Calculated properties

rSCAN predicts that a (112̄0)-oriented GaAl₄As₃Sb₂ surface (R3m) (8.3 Å film) (remark: doubtful: it includes the strain energy of another functional's geometry) has a specific surface energy of 0.6 J/m². r2SCAN predicts that a (110)-oriented gallium sesquisulfide surface (Imm2) (13.7 Å film) has a calculated direct gap E_g,dir of 2.858 eV. In the lab, bulk Ga2S3 (monoclinic, Cc) shows a band gap of 3.05 eV (single crystal, 300 K, thermoreflectance). HSE06@PBE predicts that a (010)-oriented InAl₂PAs₂ surface (Cm) (8.1 Å film) has a calculated band-gap energy of 1.9 eV. PBE gives the neutral sodium vacancy in NaCuO (sodium copper oxide) (I4/mmm) (36-atom cell) a calculated width of the largest electronic gap close to E_F of 1.231 eV and a calculated gap between the highest occupied and lowest unoccupied levels of 0.000 eV. vdW-DF-cx gives the (010) facet of VNbS₄ (vanadium niobium sulfide) (Cmmm) (12.4 Å film) (remark: doubtful: it includes the strain energy of another functional's geometry) a specific surface energy of 0.6 J/m². r2SCAN gives a cobalt substitutional on manganese in intermetallic Hf₂Mn (Fd3̄m) (1 in 8) (remark: doubtful: it includes the strain energy of another functional's geometry) a substitution energy of -0.8 eV. PET-OMAD-S+D3(BJ) (machine-learned potential) gives a freestanding sheet of Al₂TeSe (R3m) (3 layers) a cleavage energy E_cl of 0.5 J/m². PBEsol gives FeMoSi₂ (iron molybdenum silicide) (P2₁) a magnetization M of 0.1 Bohr magnetons per atom. PBE+D3(BJ) predicts that Be₁₀ZnCdO₁₂ (beryllium zinc cadmium oxide) (P1) has an effective mass of electrons of 0.60 m₀. PBEsol gives the neutral zirconium vacancy in ZrTa₄C₅ (zirconium tantalum carbide) (R3̄m) (40-atom cell) a density of states within about 0.4 eV of the Fermi energy of 0.288 states/eV per atom. PBE predicts that Li2O (Fm-3m) has a calculated band-gap energy of 5.0 eV. When it is measured, the band gap is 8.0 eV. r2SCAN+D3(BJ) predicts that Zr₂SnPtS₈ (zirconium tin platinum sulfide) (C2/m) has a calculated band-gap energy of 1.0 eV. PBE0@PBE predicts that a freestanding sheet of molybdic oxide-II (2 layers) has a CBM depth below vacuum of 6.0 eV. In the lab, MoO3 (Pnma) shows an electron affinity of 6.4 eV. PET-MAD-S 1.6+D3(BJ) (machine-learned potential) gives Sb₂STe₂ (C2/m) (remark: without LO-TO splitting) an ω_max(Γ) of 236 cm^-1. PBE+D3(BJ) gives a neutral S vacancy in TiSeS (P-3m1) (24-atom cell) a mean radial shift ⟨Δr⟩ of the defect's first neighbours (negative if inward) of 0.167 Å and a maximum host-atom displacement Δr_max of 0.172 Å. PBEsol predicts that IrPd₂NiGe₂ (iridium palladium nickel germanide) (P4/nmm) has a bulk modulus B of 189 GPa. HSE06@PBE predicts that a (010)-oriented Ge₂BiSbTe₅ surface (Cm) (9.3 Å film) (remark: doubtful: differences from other cells or methods may come from unequal k-meshes, smearings or other settings) has an ionization energy of 5.0 eV. r2SCAN predicts that As substituting for C in MoCSi (I4mm) (1 in 9) has a density of states within about 0.4 eV of the Fermi energy of 0.506 states/eV per atom. HSE06@PBE gives a (100)-oriented beta-gallia surface (11.9 Å film) a CBM depth below vacuum of 4.4 eV. Experimentally, the (100) surface of Ga2O3 (C2/m) has an electron affinity of 4 eV (single crystal, (100) face, photoemission spectroscopy). LDA gives ScInAl₂N₄ (scandium indium aluminum nitride) (P2/m) (remark: doubtful: it includes the strain energy of another functional's geometry) a ΔH_f of -1.3 eV/atom. PBE predicts that a mercury substitutional on sodium in soda niter (sodium nitrate) (1 in 8) has a total spin magnetic moment of the cell of 0.998 Bohr magnetons and a largest on-site spin moment of 0.392 Bohr magnetons. PBE gives a tantalum substitutional on tungsten in WMoO₆ (tungsten molybdenum oxide) (P4cc) (1 in 4) (remark: doubtful: the moment doesn't fit the electron count, so bands are partly filled on this k-mesh) a total spin magnetic moment of the cell of 0.531 Bohr magnetons and a largest on-site spin moment of 0.061 Bohr magnetons. rev-vdW-DF2 predicts that the (001) surface of HfZrN2 (I41/amd) (4.6 Å film) has a specific surface energy of 1.9 J/m². PBE0@PBE gives a (100)-oriented Al₂BN₃ surface (Cmc2₁) (4.5 Å film) a calculated band-gap energy of 3.6 eV.